InAl3P4 [P3m1, no. 156], +1% biaxial strain parallel to (11-20) by PBE -> calculated band gap 1.39 eV
HgCd2STe2 [P3m1, no. 156] by HSE06 -> calculated band gap 0.36 eV
Bi3SbSeTe5 [Cm, no. 8] by HSE06@PBE -> calculated band gap 0.83 eV
TiPtSe2Te2, two-dimensional (2D) nanosheet, uniaxial strain of +4% parallel to the shortest primitive vector by r2SCAN -> calculated band gap 0.18 eV
hexagonal YAlO3 [P63/mmc], -2.4% uniaxial strain along [1-100] by PBEsol -> calculated band gap 3.67 eV
β-Zn2V2O7 [C2/m] by HSE03 -> calculated band gap 3.39 eV
epsilon-indium monoselenide, -2.4% biaxial strain parallel to (0001) by GW (G0W0 from PBE) -> calculated band gap 1.35 eV [experimental value: unstrained InSe (P-6m2): band gap 1.31 eV (4 K, near-band-edge photoluminescence peak)]
beta-Zr2N2S, +1.5% axial strain in the [1-100] direction by LDA -> calculated band gap 0.53 eV [experimental value: Zr2N2S (P63/mmc): optical gap 2.9 eV (film, nanostructure, 99 nm, ellipsometry)]
ferroelectric orthorhombic zirconium dioxide, +3% axial strain in the [010] direction by HSE06@PBE -> calculated band gap 5.69 eV [experimental value: unstrained ZrO2 (phase not stated): band gap 5.8 eV (indirect)]
CsRbAgInCl6 [F-43m, no. 216], constrained to the CsRbAgInBr6 lattice by PBEsol -> calculated band gap 1.05 eV
V2SSe3 [P-3m1, no. 164] by PBE+D3(BJ) -> calculated band gap 0.00 eV
CaCdCl4, two-dimensional (2D) nanosheet, constrained to the CaZnCl4 lattice by PBE+D3(BJ) -> calculated band gap 4.24 eV
B3 aluminum phosphide, (110)-plane biaxial strain: -3%, cell clamped out of plane by PBEsol -> calculated band gap 1.10 eV [experimental value: unstrained AlP (F-43m): band gap 2.45 eV (300 K)]
Ca3Mn2O7 [Cmcm, no. 63], -1.2% biaxial strain parallel to (001) by LDA -> calculated band gap 0.24 eV [experimental value: unstrained Ca3Mn2O7 (Cmc21): band gap 1.29 eV (polycrystal, 295 K, diffuse reflectance)]
NaLiGe2 [C2, no. 5] by PBE -> calculated band gap 0.00 eV
V3Al2N [P4132, no. 213], +1% biaxial strain parallel to (001) by r2SCAN -> calculated band gap 0.00 eV
SnGeSeTe [Pmn21, no. 31], +2% axial strain in the [001] direction by GW (G0W0 from PBE) -> calculated band gap 0.48 eV
Sc2Ge2Te5 [P-3m1, no. 164], (10-10)-plane biaxial strain: +1.6%, cell clamped out of plane by HSE06 -> calculated band gap 1.08 eV
RbCs4I3Br2 [P4/mmm, no. 123] by PBE -> calculated band gap 3.55 eV
W3MoSe8 [P-6m2, no. 187], -0.5% biaxial strain parallel to (0001) by HSE06@PBE -> calculated band gap 1.23 eV
Li2CuNbO4 [P-6m2] by PBE -> calculated band gap 0.00 eV
K2WAgBr6 [Fm-3m, no. 225], pressure: 4 GPa by PBEsol -> calculated band gap 0.00 eV
Ta2MoN3 [P-6m2, no. 187], pressure: 4 GPa by BLYP -> calculated band gap 0.00 eV
SrSc2TiO6 [R32, no. 155] by HSE06 -> calculated band gap 3.57 eV
ScGa2AlO6 [R3, no. 146], (0001)-plane biaxial strain: +3%, cell clamped out of plane by HSEsol -> calculated band gap 4.61 eV
MoFe [Cmme, no. 67], -1% axial strain in the [100] direction by PBE -> calculated band gap 0.00 eV
GeSb2SeTe3, sheet by HSE06 -> calculated band gap 1.02 eV
Nd2Au2GaBi [P-6m2] by PBEsol -> calculated band gap 0.00 eV
CuAu-type copper indium diselenide by PBEsol0 -> calculated band gap 0.82 eV [experimental value: CuInSe2 (phase not stated): band gap 1.04 eV (bulk material)]
c-silicon by HSE06@PBE -> calculated band gap 1.17 eV [experimental value: band gap 1.12 eV (cubic, 298 K)]
WMoS4 [P-6m2, no. 187] by HSEsol -> calculated band gap 1.34 eV [experimental value: WMoS4 (alloy, P63/mmc): band gap 1.4 eV (photoluminescence at ambient conditions)]
Fe7Ge4 [P-6m2, no. 187] by LDA -> calculated band gap 0.00 eV